[PBEsol] hexagonal-diamond Ge [P6_3/mmc]: volume = 23 Å³/atom; vs experiment: Ge (Fd-3m): volume = 22.64 Å³/atom (298 K, diffraction)